Computed values

formula & space group & method & heat of formation [eV/atom] & experimental value \\
\hline
Ti3MoGa2 & Cmmm & DFT (r2SCAN) & -0.5 & - \\
tetragonal AgGaI$_{4}$ & I$\bar{4}$, No. 82 & r2SCAN+rVV10 & -0.5 & - \\
CuPSe & Pnma & r2SCAN+rVV10 & -0.2 & - \\
monoclinic Ca$_{2}$Hf$_{3}$O$_{8}$ & C2/m, No. 12 & DFT (r2SCAN) & -3.6 & - \\
monoclinic AuRbSe$_{3}$Sn & C2/m, No. 12 & r2SCAN+rVV10 & -0.6 & - \\
rhombohedral Y$_{2}$Zn$_{17}$ & R$\bar{3}$m, No. 166 & DFT (r2SCAN) & -0.3 & formation enthalpy = -533 kJ/mol (298 K, Zn vapour pressure) \\
Nd3Ru2B2N3 & I4/mmm & DFT (r2SCAN) & -1.1 & - \\
tetragonal Hf$_{2}$Sc$_{3}$Si$_{4}$ & P4$_{1}$2$_{1}$2, No. 92 & DFT (r2SCAN) & -0.8 & - \\